First-principles data

Task: estimate the optB88-vdW result for chalcopyrite ZnSnP2.
Answer: theoretical band gap 0.75 eV
Measurements on it find a band gap of 1.67 eV (295 K, band-to-band photoluminescence).

Task: estimate the GGA-PBE result for Al2NP in P3m1 (+2.4% axial strain in the [1-100] direction).
Answer: theoretical band gap 0.00 eV

Q: What does PBE+D3 give for ordered InP0.8As0.2 in I-4 (at 2 GPa)?
A: The theoretical band gap is 0.62 eV.

Q: What does LDA give for TiVCN in P4/mmm (+3% axial strain in the [001] direction)?
A: The theoretical band gap is 0.00 eV.

Task: estimate the HSE06@PBE result for a 2D sheet of MgCl2.
Answer: theoretical band gap 7.49 eV

Task: estimate the LDA (VWN) result for a 2D sheet of CuCl.
Answer: theoretical band gap 1.43 eV

Q: What does HSE06@PBE give for ordered Cd0.75Hg0.25Te in Pm (-1.5% axial strain in the [010] direction)?
A: The theoretical band gap is 0.85 eV.
Experiment gives Cd0.75Hg0.25Te (alloy, F-43m) an optical gap of 1.15 eV (film, electrodeposited as x = 0.72, annealed at 300 C with Hg loss, optical absorption).

Q: What does RPBE give for BaCuTeF in P4/nmm?
A: The theoretical band gap is 0.90 eV.
When BaCuTeF (P4/nmm) is measured, the band gap is 2.3 eV (298 K, bulk sample).

Q: What does LDA give for Li2BiNbO6 in R3 (under uniaxial strain of +1.5% in the [0001] direction, other dimensions fixed)?
A: The theoretical band gap is 1.44 eV.

Task: estimate the LDA result for Al4GeO8 in C2/m.
Answer: theoretical band gap 4.13 eV

Q: What does r²SCAN give for Na2Li3F5 in I4/mmm (-1.5% biaxial strain in the (001) plane)?
A: The theoretical band gap is 8.10 eV.

Task: estimate the GW (G0W0@PBE) result for zinc-blende AlP in F-43m (+0.8% uniaxial strain along [110]).
Answer: theoretical band gap 2.27 eV
Measurements on unstrained AlP (F-43m) find a band gap of 2.5 eV (0 K).

Q: What does r²SCAN give for CdZn2O3 in P63mc (+2.4% uniaxial strain along [0001], other dimensions held)?
A: The theoretical band gap is 0.50 eV.

Q: What does PW91 give for AgAl in R-3m (under uniaxial strain of -3% in the [1-100] direction, other dimensions fixed)?
A: The theoretical band gap is 0.00 eV.

Q: What does PW91 give for Ti3Zn in Pm-3m?
A: The theoretical band gap is 0.00 eV.

Q: What does GGA-PBEsol give for Mg6SSe5 in P3m1?
A: The theoretical band gap is 2.50 eV.

Task: estimate the GGA-PBE result for a 2D sheet of SnPt3S2Se6 (uniaxial strain of -0.8% parallel to the shortest primitive vector).
Answer: theoretical band gap 0.87 eV

Task: estimate the HSE result for H4ScNF4 in I4/mcm (at 6 GPa).
Answer: theoretical band gap 8.40 eV

Task: estimate the LDA result for AlB3N2As2 in Pmm2 (on the lattice of AlB3N2P2).
Answer: theoretical band gap 0.00 eV

Task: estimate the HSE06@PBE result for ordered Ta1.5Nb0.5O5 in Pm (biaxial ε_∥ = -1.2%, (010) plane).
Answer: theoretical band gap 3.58 eV

Q: What does GGA-PBE give for ordered Hf0.5Ti0.5Si0.5Ge0.5 in Pmm2 (at 8 GPa)?
A: The theoretical band gap is 0.00 eV.

Task: estimate the GW (G0W0@PBE) result for antifluorite Li2Te in Fm-3m.
Answer: theoretical band gap 3.66 eV

Q: What does r²SCAN+rVV10 give for CuZnO2 in P3m1?
A: The theoretical band gap is 0.00 eV.

Q: What does GW (G0W0@PBE) give for zinc-blende GaAs in F-43m (-1% biaxial strain in the (110) plane)?
A: The theoretical band gap is 1.07 eV.
In the lab, unstrained GaAs (zincblende, F-43m) shows a band gap of 1.43 eV.

Task: estimate the PW91 result for TaGa3 in I4/mmm (at 3 GPa).
Answer: theoretical band gap 0.00 eV

Q: What does GGA-PBE give for β-Si3N4 (at 6 GPa)?
A: The theoretical band gap is 4.34 eV.
In the lab, Si3N4 (amorphous) at ambient pressure shows a band gap of 5.0 eV (approximate value).

Q: What does PW91 give for NbWGeSi3 in Amm2?
A: The theoretical band gap is 0.00 eV.

Q: What does r²SCAN+rVV10 give for ordered Sn0.625Ge0.375O in Cm (at 0.5 GPa) (remark: doubtful: the cell's symmetry or starting geometry may have kept it from a lower structure)?
A: The theoretical band gap is 1.53 eV.

Task: estimate the GGA-PBE result for In2GaAl3N6 in Cm (biaxial ε_∥ = -2.25%, (001) plane).
Answer: theoretical band gap 1.72 eV

Task: estimate the HSE06@PBE result for Li2NbAsO6 in R3 (+1.5% axial strain in the [0001] direction).
Answer: theoretical band gap 4.78 eV

Q: What does HSEsol give for a 2D sheet of ordered GaSe0.75S0.25 (both in-plane lattice constants changed by +0.5%)?
A: The theoretical band gap is 2.96 eV.

Task: estimate the rSCAN result for CdSn2GeO4 in Cm.
Answer: theoretical band gap 0.70 eV